Simulation summary

Calculations on CuBaAs (P6_3/mmc) with HSE yield a theoretical bandgap of 0.39 eV. With PBEsol, at 300 K with vibrations, we obtain for niobium diboride (I4_1/amd) a PBEsol volume at 300 K including vibrational effects of 9.18 Å³ per atom. Calculations on Pb4AuRb3H2 (Cm) with r2SCAN with spin-orbit coupling yield a spin splitting at the bottom of the conduction band with the r2SCAN meta-GGA of 164 meV, a single-axis spin fraction at the valence band edge in r²SCAN of 81 %, a VB-edge spin splitting Δv from r2SCAN of 96 meV, a valence-band-edge Rashba constant calculated with r²SCAN of 0.82 eV Å and a r2SCAN VBM valley splitting of 0.000 meV. Calculations on Pb4ZrTi3O12 (I4mm) with HSE yield a theoretical bandgap of 3.45 eV. With r2SCAN+rVV10 with independent particles and HSE06's gap, we obtain for NbOClF (C2) (gap: HSE06, wavelength: 459, thickness: 500) an absorption coefficient at 459 nm of 0.35 per μm, a theoretical maximum solar cell efficiency for a film 500 nm thick of 11.3 % and a high-frequency dielectric constant ε∞ in the independent-particle approximation of 4.60. With at 0 K, r2SCAN, we obtain for Ti3LaBaRbO9 (Cm) a largest component of the clamped Pockels tensor of 39.19 pm/V, a clamped n³r along the optimal direction of 481.5 pm/V and a maximum clamped n³r/ε (ε along the applied field) of 7.72 pm/V. With the Bethe-Salpeter equation (on r2SCAN's bands), we obtain for AuCsS (Cmcm) a BSE binding energy of the lowest singlet exciton of 0.428 eV, an E(first non-dark singlet) − E(S1) of 0.000 meV and a ΔEST of 18.2 meV. Calculations on LaB2N3 (Cm) with r²SCAN yield a ΔHf of -1.49 eV per atom. Calculations on ZnBa2TeO6 (Fm-3m) with GW (G0W0 from r2SCAN) yield a theoretical bandgap of 3.12 eV. Experimentally, ZnBa2TeO6 (12-layer polytype, R-3m) has a band gap of 3.52 eV (powder, UV-visible absorption). Calculations on Ta2TbSbO8 (C2) with r²SCAN (remark: 4f moments left out) yield a magnetic moment of 0.00 μB per atom. Calculations on Zn4NaAsTe3 (P6_3mc) with DD-r2SCANH with spin-orbit coupling yield a theoretical bandgap of 2.10 eV. Calculations on Li2SiS3 (Imm2) with HSE yield a theoretical minimum vertical gap between the valence and conduction bands of 2.61 eV.